Formula  Space group  System  Functional  Remark  Result  measured
Fe6InSb  P4/mmm  (001) in-plane biaxial strain of +1.2%  DFT (PBEsol)  -  E_strain 1.602 meV/atom; average in-plane stress (tensile positive) 1.584 GPa  -
Ti4CoCu8Al3  P4/mmm  -  DFT (PBEsol)  -  bulk elastic modulus 144 GPa  -
Li2UO4  Cmmm  -  HSE06 hybrid DFT  -  lowest optical phonon frequency at Γ (imaginary shown as negative) -139.1 cm⁻¹  -
ε-Ti2N  P42/mnm  -2.4% biaxial strain in the (100) plane  SG4  -  V/N 11.8 Å3/atom  unstrained Ti2N (P42/mnm): volume = 12.37 Å³/atom (diffraction)
MnCu4Hg5  P4/mmm  (001) in-plane biaxial strain of -1.2%  MACE-MPA-0 (machine-learned potential)  -  E_strain 0.114 meV/atom; average in-plane stress (tensile positive) -0.049 GPa  -
Sr4ZnCdO6  C2/m  at p = 2 GPa  vdW-DF-cx  -  calculated lowest direct band-gap energy E_dir 1.009 eV  -
ZrTi5AlSb2  Amm2  -  PET-OMAD-S (machine-learned potential)  without LO-TO splitting  maximum zone-center phonon frequency (no LO-TO splitting) 453 cm⁻¹  -
Cu2NiSn3  Cmmm  -  r2SCAN meta-GGA  -  V/N 18.2 Å3/atom  -